Simulation summary

When MnZn4Se5 in Cm is calculated with r2SCAN meta-GGA, the volume per atom is 23 Å3/atom. When AuSrSi in P-6m2 is calculated with DFT (PBE), the volume per atom is 25 Å3/atom. When Mg2Ga2S5 in P-3m1 is calculated with vdW-DF3-opt2, the volume per atom is 20 Å3/atom. When BaCdH4 in P21/m is calculated with DFT (PBEsol), the volume per atom is 14 Å3/atom. When SiHBr3 in P6_3 is calculated with HSE06+D3, the volume per atom is 29 Å3/atom. When TeF4 (tellurium(IV) fluoride) in I4_1/amd is calculated with r2SCAN+rVV10, the volume per atom is 13 Å3/atom. When TeF4 (P212121) is measured, the volume is 16.07 Å³/atom (diffraction). When ZnSrGeH2 in P3m1 is calculated with r2SCAN meta-GGA, the volume per atom is 15 Å3/atom. We ran r2SCAN meta-GGA on BiRhLa in F-43m and found that its volume per atom is 27 Å3/atom. When CaLiAs in Pnma is calculated with r2SCAN meta-GGA, the volume per atom is 20 Å3/atom. When LiCo2H2 in P-3m1 is calculated with r2SCAN meta-GGA, the volume per atom is 8 Å3/atom. When TaRb3Te4 in I-43m is calculated with r2SCAN meta-GGA, the volume per atom is 44 Å3/atom. When TiRuSi in Ima2 is calculated with r2SCAN meta-GGA, the volume per atom is 14 Å3/atom. Experimentally, TiRuSi (Ima2) has a volume of 14.16 Å³/atom (diffraction). When LaY2GaO6 in Cmc21 is calculated with r2SCAN meta-GGA, the volume per atom is 14 Å3/atom. We ran r2SCAN meta-GGA on CuHf3Se6 in P-31m and found that its volume per atom is 23 Å3/atom. We ran r2SCAN+U on VCrCo2O8 in Cm and found that its volume per atom is 11 Å3/atom. When ferroelectric sodium nitrite is calculated with HSE06 hybrid DFT, the volume per atom is 14 Å3/atom. Experiment gives it a volume of 13.00 Å³/atom (30 K, diffraction). When Y2Be2S in R-3m is calculated with r2SCAN meta-GGA, the volume per atom is 19 Å3/atom. We ran r2SCAN meta-GGA on MnBa2TeO6 in Fm-3m and found that its volume per atom is 14 Å3/atom. When MnBa2TeO6 (Fm-3m) is measured, the volume is 13.91 Å³/atom (diffraction). When Ir3Ca2NaO9 in Cmcm is calculated with r2SCAN meta-GGA, the volume per atom is 11 Å3/atom. When CaNi2Si in P63/mmc is calculated with DFT (PBE), the volume per atom is 17 Å3/atom. As measured, CaNi2Si (P63/mmc) has a volume of 17.16 Å³/atom (diffraction). We ran DFT (PBE) on RbSbTeO6 in Imma and found that its volume per atom is 15 Å3/atom. We ran DFT (PBE) on Al3HfC3 in P6_3/mmc and found that its volume per atom is 12 Å3/atom. When beta-BiCsS2 is calculated with r2SCAN+rVV10, the volume per atom is 35 Å3/atom. We ran r2SCAN+rVV10 on ReF4 (rhenium(IV) fluoride) in P4_2/mnm and found that its volume per atom is 13 Å3/atom. When Hf5K4O12 in P-3m1 is calculated with HSE06 hybrid DFT, the volume per atom is 14 Å3/atom. We ran r2SCANh on Cd3KCs2P3 in P-62m and found that its volume per atom is 31 Å3/atom. We ran r2SCAN+U on Mn3HF5 in Pmn21 and found that its volume per atom is 13 Å3/atom. When TlFeI3 in Pnma is calculated with r2SCAN+rVV10, the volume per atom is 33 Å3/atom. In the lab, TlFeI3 (Pnma) shows a volume of 33.77 Å³/atom (diffraction). We ran r2SCAN meta-GGA on AuLiCl2 in P2/c and found that its volume per atom is 21 Å3/atom. We ran r2SCAN meta-GGA on Cu7Cs8Br16 in Immm and found that its volume per atom is 39 Å3/atom. We ran r2SCAN+rVV10 on NiKI4 in I4_1/a and found that its volume per atom is 40 Å3/atom. When MgBe5N4 in P2/m is calculated with DFT (PBE), the volume per atom is 7 Å3/atom.